Task: estimate the DFT-PBE result for SnSO5 (space group Pnma, no. 62) (remark: doubtful).
Answer: theoretical bandgap 0.3 eV

Q: What does PBE+D3(BJ) give for NbReSe4 (space group P-6m2, no. 187)?
A: The formation enthalpy is -0.5 eV/atom.

Q: What does PET-OMat-S (machine-learned potential) give for baddeleyite (zirconium dioxide) (-0.75% equibiaxial strain in (010))?
A: The cell volume per atom is 12 A^3/atom.
As measured, unstrained ZrO2 (P21/c) has a volume of 11.88 Å³/atom (diffraction).

Task: estimate the SevenNet-l3i5 (machine-learned potential) result for Bi2RuAlO6 (space group P4/mmm).
Answer: cell volume per atom 12 A^3/atom

Task: estimate the SevenNet-l3i5 (machine-learned potential) result for Sr2ZrNbO6 (space group P4/mmm, no. 123).
Answer: elastic stiffness c44 47.43 GPa

Task: estimate the SevenNet-0 (machine-learned potential) result for MgNi4PbSi2 (space group P-6m2, no. 187) (remark: doubtful: it relaxed to a cell whose proportions differ from the given one's by over 8%).
Answer: lowest zone-center optical phonon frequency (negative if imaginary) 54.59 1/cm

Task: estimate the DFT-PBEsol result for Cd2SeTe (space group P3m1) (remark: without LO-TO splitting).
Answer: highest Γ-point phonon frequency 176 1/cm

Q: What does DFT-PBEsol give for Zr6BSnSi (space group P-6)?
A: The electronic density of states near the Fermi level (within about 0.4 eV) is 0.739 states/eV per atom.

Q: What does HSE06@PBE give for hexagonal GST-147 (+2.4% equibiaxial strain in (0001)) (remark: doubtful: the step to a band edge, which was taken from another method's bands, may not hold here)?
A: The theoretical min. direct gap is 0.203 eV.

Task: estimate the PET-OMat-S (machine-learned potential) result for MgCd3Te4 (space group Cm, no. 8) (-1.2% equibiaxial strain in (010)).
Answer: cell volume per atom 35 A^3/atom

Q: What does GW (G0W0 from PBE) give for cubic cadmium sulphide (space group F-43m, no. 216) ((111) in-plane biaxial strain of +1.5%, no out-of-plane cell relaxation)?
A: The theoretical bandgap is 1.8 eV.
When unstrained CdS (sphalerite, F-43m) is measured, the band gap is 2.42 eV (298 K).

Q: What does PBE0 give for cadmium oxide (space group F-43m, no. 216)?
A: The theoretical min. direct gap is 1.482 eV.
As measured, CdO (Fm-3m) has a smallest direct gap of 2.26 eV (polycrystal, optical, degenerate n-type, annealed at 900 C, Burstein-shifted, photocurrent spectroscopy).

Task: estimate the MACE-MPA-0+D3(BJ) (machine-learned potential) result for CdSSe4 (space group Pmn2_1, no. 31) (uniaxial strain ε = -1.6% along [100]).
Answer: cell volume per atom 31 A^3/atom

Task: estimate the HSE06@PBE result for Li5TaO5 (space group C2/m).
Answer: theoretical bandgap 5.6 eV

Task: estimate the LDA+U result for CuAlF4 (space group Cmmm, no. 65) (at 1 GPa).
Answer: theoretical bandgap 2.5 eV

Task: estimate the DFT (LDA) result for Ti2S3Se (space group P3m1, no. 156) (-1.5% equibiaxial strain in (0001)).
Answer: electronic density of states near the Fermi level (within about 0.2 eV) 0.243 states/eV per atom

Q: What does rev-vdW-DF2 give for hexagonal GST124?
A: The theoretical bandgap is 0.2 eV.

Q: What does PBE+U give for KCr8O13 (space group R-3, no. 148)?
A: The maximum local spin moment is 2.900 Bohr magnetons.

Task: estimate the PBE+U result for Li3Fe3OF7 (space group Cc, no. 9).
Answer: maximum local spin moment 3.750 Bohr magnetons

Q: What does DFT-PBE give for strontium stannate (space group P4/mbm, no. 127)?
A: The lattice parameter a is 5.745 Å, the unit cell dimension c is 4.180 Å, the ρ is 6.122 g/cc, the average distance from each atom to its closest neighbor is 2.190 Å, the shortest Sr nearest-neighbour distance is 2.626 Å and the maximum distance from Sr to its first-shell neighbors is 2.872 Å.
Measurements on SrSnO3 (orthorhombic, Pnma) find a density of 6.56 g/cm³ (powder, X-ray density).

Q: What does DFT-PBEsol give for chromium niobate (space group I-4m2, no. 119)?
A: The magnetic moment per atom is 0.5 μB/atom.

Task: estimate the revPBE result for Fe2IrPd (space group P4/mmm, no. 123) ((001) in-plane biaxial strain of +1.6%, no out-of-plane cell relaxation).
Answer: magnetic moment per atom 0.0 μB/atom

Task: estimate the DFT (r2SCAN) result for MgZnSiO4 (space group Imma).
Answer: theoretical min. direct gap 3.946 eV

Task: estimate the DFT-PBE result for Ba2ZrTiO6 (space group Pmm2, no. 25).
Answer: maximum distance from Ba to its first-shell neighbors 3.043 Å